Simulation summary

Calculations on Ag$_{2}$PbCdTe$_{3}$S in Cm, monoclinic with HSE06 hybrid DFT yield a theoretical band gap of 0.00 eV.
Calculations on Hf$_{2}$Ge in I4/mcm, tetragonal with r2SCAN+rVV10 yield a theoretical band gap of 0.00 eV. Experiment gives it a band gap of 0 eV (metallic, no gap).
With HSE06 hybrid DFT, we obtain for pyrite-type CdSe$_{2}$ a theoretical band gap of 1.50 eV.
Calculations on Cd$_{2}$Zn$_{2}$Te$_{3}$Se in C2, monoclinic with HSE06 hybrid DFT yield a theoretical band gap of 1.68 eV.
Calculations on Ca2Nb2O7 in P-1 with r2SCAN meta-GGA yield a theoretical band gap of 4.61 eV. As measured, Ca2Nb2O7 (phase not stated) has a band gap of 4.3 eV (powder).
With HSE06 hybrid DFT, we obtain for N-melilite (Y$_{2}$Si$_{3}$O$_{3}$N$_{4}$) a theoretical band gap of 4.10 eV.
With r2SCAN+rVV10, we obtain for dugganite-type Pb$_{3}$Zn$_{3}$V$_{2}$TeO$_{14}$ a theoretical band gap of 3.37 eV. When it is measured, the band gap is 3.68 eV (trigonal).
Calculations on Sr$_{2}$Rh$_{7}$P$_{6}$ in P-42$_{1}$m, tetragonal with r2SCAN+rVV10 yield a theoretical band gap of 0.00 eV.
With HSE06 hybrid DFT, we obtain for La2ZnO4 in P42/ncm a theoretical band gap of 3.26 eV.
Calculations on Bi3AsSe3 in R3m with HSE06 hybrid DFT yield a theoretical band gap of 0.05 eV.
With HSE06 hybrid DFT, we obtain for Mg$_{2}$SeS in P-4m2, tetragonal a theoretical band gap of 3.83 eV.
With HSE06 hybrid DFT, we obtain for Mg$_{3}$CdS$_{4}$ in Pmn2$_{1}$, orthorhombic a theoretical band gap of 3.88 eV.
Calculations on Al$_{4}$SiO$_{8}$ in C2/m, monoclinic with DD-RSH-CAM yield a theoretical band gap of 8.89 eV. Experimentally, Al4SiO8 (mullite, Pbam) has a band gap of 7.7 eV (single crystal, electron energy loss).
Calculations on Na$_{2}$Pt$_{4}$Sb$_{3}$ in Cmce, orthorhombic with r2SCAN meta-GGA yield a theoretical band gap of 0.00 eV.
With HSE06 hybrid DFT, we obtain for Cu₂MgSiTe₄ in I4̄ a theoretical band gap of 1.53 eV.
Calculations on Cs$_{2}$HfF$_{6}$ in P-3m1, trigonal with r2SCAN0 yield a theoretical band gap of 10.88 eV.